With PBE+D3(BJ), we obtain for AuSb₂GaSe₅ (P3m1) a ρ_calc of 7.181 g/cc, an average nearest-neighbor distance ⟨dNN⟩ of 2.748 Å, an a-axis length of 3.965 Å, a length of lattice vector c of 15.37 Å and an average distance from the Au site to its 6 nearest neighbors of 2.739 Å.

With r2SCAN meta-GGA, we obtain for Cu₄SnP₄ (P4̄3m) a ρ_calc of 5.069 g/cc, an average nearest-neighbor distance ⟨dNN⟩ of 2.306 Å, an a-axis length of 5.460 Å and an average distance from the P site to its 5 nearest neighbors of 2.344 Å.

Calculations on ZrV₂IrSi₄ (Pm) with DFT (PBEsol) yield a ρ_calc of 7.245 g/cc, an average nearest-neighbor distance ⟨dNN⟩ of 2.459 Å, an a-axis length of 4.836 Å, a unit-cell parameter b of 3.781 Å, a length of lattice vector c of 6.240 Å and a ∠(a, c) of the conventional cell of 90.94 degrees.

With DFT (PBEsol), we obtain for Ag₂ClI (P3m1) a ρ_calc of 5.337 g/cc, an average nearest-neighbor distance ⟨dNN⟩ of 2.616 Å, an a-axis length of 4.387 Å, a length of lattice vector c of 7.059 Å and an average distance from the Ag site to its 4 nearest neighbors of 2.679 Å.

Calculations on SrRu₂ZrO₆ (Fm3̄m) with DFT (PBEsol) yield a ρ_calc of 6.838 g/cc, an average nearest-neighbor distance ⟨dNN⟩ of 2.095 Å, an a-axis length of 7.738 Å and an average distance from the Zr site to its 12 nearest neighbors of 2.736 Å.

Calculations on InGaTe₂ (P3̄m1) with PBE+D3(BJ) yield a ρ_calc of 5.602 g/cc, an average nearest-neighbor distance ⟨dNN⟩ of 2.696 Å, an a-axis length of 4.188 Å, a length of lattice vector c of 34.32 Å and an average distance from the Te site to its 3 nearest neighbors of 2.774 Å.

With DFT-LDA, we obtain for TiO2 (Fd-3m) (+2.25% biaxial strain in the (001) plane) a ρ_calc of 1.847 g/cc, an average nearest-neighbor distance ⟨dNN⟩ of 1.801 Å, a shortest O nearest-neighbour distance of 1.801 Å, a maximum distance from O to its first-shell neighbors of 1.801 Å and a relative change in the (001) interplanar spacing of -3.612 %. In the lab, unstrained TiO2 (rutile, P42/mnm) shows a density of 4.25 g/cm³ (from X-ray cell).

Calculations on L12 PdAu₃ (-3% uniaxial strain along [001]) with DFT (PBEsol) yield a ρ_calc of 17.76 g/cc, an average nearest-neighbor distance ⟨dNN⟩ of 2.826 Å, a shortest Pd nearest-neighbour distance of 2.826 Å, a maximum distance from Pd to its first-shell neighbors of 2.889 Å and a strain averaged over the two transverse directions of 1.418 %.

Calculations on Ga₅Al₂SbAs₆ (R3m) with DFT (PBEsol) yield a ρ_calc of 4.880 g/cc, an average nearest-neighbor distance ⟨dNN⟩ of 2.467 Å, an a-axis length of 4.058 Å, a length of lattice vector c of 69.71 Å and an average distance from the Sb site to its 4 nearest neighbors of 2.596 Å.

With DFT (PBEsol), we obtain for SnGe2C3 (Cc) (Cc order) a ρ_calc of 6.323 g/cc, an average nearest-neighbor distance ⟨dNN⟩ of 2.003 Å, an a-axis length of 5.777 Å, a unit-cell parameter b of 10.02 Å, a length of lattice vector c of 5.765 Å and a ∠(a, c) of the conventional cell of 109.2 degrees.

Calculations on rubidium tetrafluoroborate (Cmcm) with DFT (PBEsol) yield a ρ_calc of 2.627 g/cc, an average nearest-neighbor distance ⟨dNN⟩ of 1.645 Å, an a-axis length of 7.756 Å, a unit-cell parameter b of 7.069 Å, a length of lattice vector c of 7.944 Å and an average distance from the Rb site to its 8 nearest neighbors of 2.894 Å.

Calculations on MgSO (R3) with DFT (PBE) yield a ρ_calc of 2.900 g/cc, an average nearest-neighbor distance ⟨dNN⟩ of 1.873 Å, an a-axis length of 7.742 Å, a length of lattice vector c of 9.578 Å and a mean first-shell distance at the S site of 1.741 Å.

Calculations on TiSeTe (P6₃mc) with PBE+D3(BJ) yield a ρ_calc of 5.929 g/cc, an average nearest-neighbor distance ⟨dNN⟩ of 2.624 Å, an a-axis length of 3.554 Å, a length of lattice vector c of 13.03 Å and an average distance from the Ti site to its 6 nearest neighbors of 2.669 Å. Experiment gives TiSeTe (CdI2 type, P-3m1) a density of 5.79 g/cm³ (X-ray diffraction).

Calculations on AlTaN₂O (Fmmm) with DFT (PBEsol) yield a ρ_calc of 7.081 g/cc, an average nearest-neighbor distance ⟨dNN⟩ of 1.969 Å, an a-axis length of 7.587 Å, a unit-cell parameter b of 7.726 Å, a length of lattice vector c of 8.064 Å and an average distance from the Al site to its 8 nearest neighbors of 2.576 Å.

With DFT (PBE), we obtain for PtAuSn₈ (C222) a ρ_calc of 8.702 g/cc, an average nearest-neighbor distance ⟨dNN⟩ of 2.842 Å, an a-axis length of 6.570 Å, a unit-cell parameter b of 11.76 Å, a length of lattice vector c of 6.629 Å and an average distance from the Pt site to its 8 nearest neighbors of 2.835 Å.

Calculations on Mg2Zn2STe3 (Pm) with DFT (PBEsol) yield a ρ_calc of 4.415 g/cc, an average nearest-neighbor distance ⟨dNN⟩ of 2.549 Å, an a-axis length of 7.362 Å, a unit-cell parameter b of 4.272 Å, a length of lattice vector c of 7.508 Å and a ∠(a, c) of the conventional cell of 108.8 degrees.

Calculations on AsAlN2 (P3m1) with DFT (PBEsol) yield a ρ_calc of 3.946 g/cc, an average nearest-neighbor distance ⟨dNN⟩ of 1.915 Å, an a-axis length of 3.092 Å, a length of lattice vector c of 6.600 Å and an average distance from the As site to its 4 nearest neighbors of 2.290 Å.

Calculations on TiNiGe (P4/nmm) with DFT (PBE) yield a ρ_calc of 6.959 g/cc, an average nearest-neighbor distance ⟨dNN⟩ of 2.507 Å, an a-axis length of 3.692 Å, a length of lattice vector c of 6.275 Å and an average distance from the Ti site to its 13 nearest neighbors of 2.912 Å. Experiment gives TiNiGe (NiTiSi type, Pnma) a density of 7.11 g/cm³ (293 K, X-ray density, X-ray diffraction).

Calculations on HfTaNiSi2 (I-4m2) with DFT (PBEsol) yield a ρ_calc of 10.18 g/cc, an average nearest-neighbor distance ⟨dNN⟩ of 2.475 Å, an a-axis length of 3.786 Å, a length of lattice vector c of 10.80 Å and an average distance from the Ta site to its 8 nearest neighbors of 2.565 Å.

With DFT (PBEsol), we obtain for CuNi (P6̄m2) a ρ_calc of 9.401 g/cc, an average nearest-neighbor distance ⟨dNN⟩ of 2.468 Å, an a-axis length of 2.468 Å, a length of lattice vector c of 4.093 Å and an average distance from the Cu site to its 12 nearest neighbors of 2.481 Å.

With DFT (PBE), we obtain for TaSiCSn (Pmm2) a ρ_calc of 8.263 g/cc, an average nearest-neighbor distance ⟨dNN⟩ of 2.145 Å, an a-axis length of 2.992 Å, a unit-cell parameter b of 3.109 Å, a length of lattice vector c of 7.341 Å and an average distance from the Ta site to its 2 nearest neighbors of 2.707 Å.

Calculations on TiVGe4 (F222) with DFT (PBE) yield a ρ_calc of 6.966 g/cc, an average nearest-neighbor distance ⟨dNN⟩ of 2.609 Å, an a-axis length of 4.974 Å, a unit-cell parameter b of 8.550 Å, a length of lattice vector c of 8.730 Å and an average distance from the V site to its 10 nearest neighbors of 2.761 Å.

With r2SCAN+D3(BJ), we obtain for bismuth disulfide (Pa3̄) a ρ_calc of 6.030 g/cc, an average nearest-neighbor distance ⟨dNN⟩ of 2.788 Å, an a-axis length of 6.701 Å and a minimum distance from Bi to any other atom of 2.788 Å.

Calculations on Y₂CoNiO₆ (P4mm) with DFT (PBEsol) yield a ρ_calc of 6.269 g/cc, an average nearest-neighbor distance ⟨dNN⟩ of 1.949 Å, an a-axis length of 3.658 Å, a length of lattice vector c of 7.749 Å and a mean first-shell distance at the Y site of 2.433 Å.

Calculations on W3Re (P4/mmm) with r2SCAN meta-GGA yield a ρ_calc of 19.55 g/cc, an average nearest-neighbor distance ⟨dNN⟩ of 2.730 Å, an a-axis length of 4.460 Å, a length of lattice vector c of 3.150 Å and an average distance from the W site to its 8 nearest neighbors of 2.730 Å.

With DFT (PBEsol), we obtain for zirconium nickel tin half-Heusler (+2% biaxial strain in the (001) plane) a ρ_calc of 7.750 g/cc, an average nearest-neighbor distance ⟨dNN⟩ of 2.654 Å, a shortest Sn nearest-neighbour distance of 2.654 Å, a maximum distance from Sn to its first-shell neighbors of 2.654 Å and a relative change in the (001) interplanar spacing of -1.056 %. Experimentally, unstrained ZrNiSn (MgAgAs type, F-43m) has a density of 7.81 g/cm³ (X-ray density, X-ray powder diffraction).

Calculations on Ca₂CrReO₆ (Fm3̄m) with DFT (PBE) (remark: doubtful) yield a ρ_calc of 5.918 g/cc, an average nearest-neighbor distance ⟨dNN⟩ of 2.093 Å, an a-axis length of 7.747 Å and an average distance from the Ca site to its 12 nearest neighbors of 2.739 Å.

With DFT (PBEsol), we obtain for PtCuGa (F-43m) a ρ_calc of 11.76 g/cc, an average nearest-neighbor distance ⟨dNN⟩ of 2.469 Å, an a-axis length of 5.703 Å and an average distance from the Ga site to its 4 nearest neighbors of 2.469 Å.

With rev-vdW-DF2, we obtain for GeBi4Te7 (P-3m1) a ρ_calc of 7.476 g/cc, an average nearest-neighbor distance ⟨dNN⟩ of 3.082 Å, an a-axis length of 4.389 Å, a length of lattice vector c of 23.98 Å and an average distance from the Ge site to its 6 nearest neighbors of 3.024 Å. In the lab, GeBi4Te7 (P-3m1) shows a density of 7.638 g/cm³ (trigonal, from X-ray cell) and a = 4.348, c = 23.92 Å.

Calculations on SnSi₇ (Cm) with DFT (PBEsol) yield a ρ_calc of 3.033 g/cc, an average nearest-neighbor distance ⟨dNN⟩ of 2.378 Å, an a-axis length of 14.62 Å, a unit-cell parameter b of 3.917 Å, a length of lattice vector c of 6.795 Å and a ∠(a, c) of the conventional cell of 117.5 degrees.

With rev-vdW-DF2, we obtain for NbTa₂ReTe₈ (P3m1) a ρ_calc of 8.691 g/cc, an average nearest-neighbor distance ⟨dNN⟩ of 2.778 Å, an a-axis length of 3.666 Å and an average distance from the Te site to its 3 nearest neighbors of 2.778 Å.

Calculations on AuGaSeTe (P4/mmm) with DFT (PBE) yield a ρ_calc of 8.537 g/cc, an average nearest-neighbor distance ⟨dNN⟩ of 2.829 Å, an a-axis length of 4.034 Å, a length of lattice vector c of 5.657 Å and an average distance from the Au site to its 6 nearest neighbors of 2.844 Å.